When La4Ti3O12 (R-3) is measured, the volume is 12.33 Å³/atom (diffraction). Calculations on La4Ti3O12 in R-3 with r²SCAN+U yield a mean atomic volume of 12.3 Å^3/atom.

Calculations on Ga10O19Sn2 in Cmc2_1 with HSE06 yield a mean atomic volume of 12.9 Å^3/atom.

Calculations on ZrTa2Se6 in P-31m with r²SCAN+D4 yield a mean atomic volume of 23.5 Å^3/atom.

Calculations on N20Nb15V in Cm with LDA yield a mean atomic volume of 10.7 Å^3/atom.

Calculations on Mg2TeCl2 in R-3m with HSE06+D3 yield a mean atomic volume of 23.1 Å^3/atom.

Calculations on CoTi2O5 in Cmcm with HSE06 yield a mean atomic volume of 11.3 Å^3/atom.

In experiments on Ba4CeMn3O12 (R-3m), the volume is 13.88 Å³/atom (diffraction). Calculations on Ba4CeMn3O12 in R-3m with r²SCAN yield a mean atomic volume of 14.0 Å^3/atom.

Measurements on Si2ON2 (Cmc21) find a volume of 11.76 Å³/atom (diffraction). With r²SCAN+rVV10, we obtain for Si2ON2 in Cmc21 a mean atomic volume of 11.8 Å^3/atom.

With r²SCAN, we obtain for Bi12CuIn3O28 in C2 a mean atomic volume of 14.4 Å^3/atom.

With r²SCAN, we obtain for ScCrTeO6 in P321 a mean atomic volume of 11.1 Å^3/atom.

With r²SCAN+rVV10, we obtain for AsOPrZn in P4/nmm a mean atomic volume of 18.4 Å^3/atom.

In the lab, PZr (Fm-3m) shows a volume of 18.30 Å³/atom (diffraction). Calculations on rock-salt PZr (ISPIN = 1) with r²SCAN yield a mean atomic volume of 18.5 Å^3/atom.